cubic BaO(100)/monoclinic Ba3As14(010) heterojunction; r²SCAN+rVV10 with HSE06 band edges; valence band discontinuity ΔE_v (positive if higher in the film) -0.150 eV; conduction band discontinuity ΔE_c (positive if higher in the film) 1.32 eV
cubic PbTiO3(110)/trigonal BaMg2P2(0001) heterojunction; r²SCAN+rVV10 with HSE06 band edges; valence band discontinuity ΔE_v (positive if higher in the film) -1.81 eV; conduction band discontinuity ΔE_c (positive if higher in the film) -0.859 eV
monoclinic Lu2SiO5(20-1)/tetragonal HfO2(100) heterojunction; r²SCAN+rVV10 with HSE06 band edges; valence band discontinuity ΔE_v (positive if higher in the film) -0.110 eV; conduction band discontinuity ΔE_c (positive if higher in the film) 0.102 eV
tetragonal InGaAs2(100) [zincblende (110)] on top of tetragonal Bi2OS2(001); r²SCAN+rVV10; separation work 0.500 J/m^2; shortest nearest-neighbour distance across the interface 2.76 Å; interface dipole Δ 0.276 eV
orthorhombic Ca2Si(011) on top of tetragonal CuGaS2(110); r²SCAN+rVV10; separation work 1.58 J/m^2; shortest nearest-neighbour distance across the interface 2.37 Å; interface dipole Δ -2.50 eV
P3121 GeO2(10-10) on R-3m MgCN2(01-12); r²SCAN+rVV10 with HSE06 band edges; valence band discontinuity ΔE_v (positive if higher in the film) -1.92 eV; conduction band discontinuity ΔE_c (positive if higher in the film) -1.51 eV
fcc Au(111) on top of orthorhombic GeAsSe(001); r²SCAN+rVV10 (remark: this method failed a lab check: work of separation); separation work 0.622 J/m^2
orthorhombic Nb2B3(010) on top of cubic CdS(110); r²SCAN+rVV10 (remark: this method failed a lab check: work of separation); separation work 2.07 J/m^2
F-43m BAs(110) on P4mm PbTiO3(100); r²SCAN+rVV10; separation work 0.809 J/m^2; shortest nearest-neighbour distance across the interface 1.40 Å; interface dipole Δ 0.990 eV
Ba5Nb4O15 (space group P-3m1); r2SCAN; volume 14.4 Å³/atom; vs lab value: volume = 14.28 Å³/atom (298 K, diffraction)
InxGa1−xSb (x = 0.1875)–InxGa1−xSb (x = 0.4375) heterointerface, strained to In0.25Al0.75Sb (001); HSE06 + spin-orbit coupling; conduction band discontinuity ΔE_c (positive if higher in the second layer) 0.0141 eV; valence band discontinuity ΔE_v (positive if higher in the first layer) 0.0104 eV; computed bandgap of the first layer 0.232 eV; computed bandgap of the second layer 0.256 eV
InxAl1−xAs (x = 0.4375)–AlAs heterointerface, strained to GaAs (001); HSE06 + spin-orbit coupling; conduction band discontinuity ΔE_c (positive if higher in the second layer) -0.0886 eV; valence band discontinuity ΔE_v (positive if higher in the first layer) 0.391 eV; computed bandgap of the first layer 1.67 eV; computed bandgap of the second layer 1.97 eV
I-42d AgGaTe2(101) on P63/mmc MoTe2(0001); r²SCAN+rVV10; separation work 0.227 J/m^2; shortest nearest-neighbour distance across the interface 3.54 Å; interface dipole Δ 0.0952 eV
tetragonal NbAs(101)/orthorhombic Gd3NbO7(111) contact, coincidence cell 2; r²SCAN+rVV10 with HSE06 band edges (remark: this method failed a lab check: a barrier's change between two metals on one substrate; 4f levels left out); Schottky barrier Φ_n 0.541 eV; Schottky barrier Φ_p 3.72 eV
rhombohedral MnTiO3(01-12)/cubic AlP(110) heterojunction; r²SCAN+rVV10 with HSE06 band edges; valence band discontinuity ΔE_v (positive if higher in the film) -1.07 eV; conduction band discontinuity ΔE_c (positive if higher in the film) 0.0249 eV
pyrochlore Lu2Sn2O7(110) on top of cubic KTaO3(110); r²SCAN+rVV10; separation work 1.25 J/m^2; shortest nearest-neighbour distance across the interface 2.00 Å; interface dipole Δ -0.971 eV
AlAs0.75P0.25/Zn0.1875Cd0.8125S on GaAs(110); HSE06 + spin-orbit coupling (remark: this method failed a lab check: barrier for electrons); conduction band discontinuity ΔE_c (positive if higher in the second layer) -0.661 eV
Hf2ZnN (010) (space group Cmcm, orthorhombic); r2SCAN; E_surf 1.66 J/m^2
monoclinic ZnV2O6(201) on top of cubic LiCl(100), coincidence cell 2; r²SCAN+rVV10; separation work 0.300 J/m^2; shortest nearest-neighbour distance across the interface 1.96 Å; interface dipole Δ 0.647 eV
orthorhombic KAs(001)/rhombohedral NaLuS2(0001) heterojunction; r²SCAN+rVV10 with HSE06 band edges; valence band discontinuity ΔE_v (positive if higher in the film) 1.82 eV; conduction band discontinuity ΔE_c (positive if higher in the film) -0.0781 eV
pyrochlore Gd2Sn2O7(110) on top of cubic PbSe(110); r²SCAN+rVV10; separation work 0.520 J/m^2; shortest nearest-neighbour distance across the interface 2.22 Å; interface dipole Δ -0.0595 eV
zinc-blende AlSb(110) on top of orthorhombic BaSiN2(010); r²SCAN+rVV10; separation work 0.366 J/m^2; shortest nearest-neighbour distance across the interface 3.59 Å; interface dipole Δ 2.26 eV
I-43m Pd16S7(110) on P63/mmc Ti2AlN(0001); r²SCAN+rVV10; separation work 4.64 J/m^2; shortest nearest-neighbour distance across the interface 2.29 Å; V_CPD 0.562 eV
orthorhombic YF3(010) on top of cubic CsPbBr3(100); r²SCAN+rVV10; separation work 0.278 J/m^2; shortest nearest-neighbour distance across the interface 2.59 Å; interface dipole Δ 0.287 eV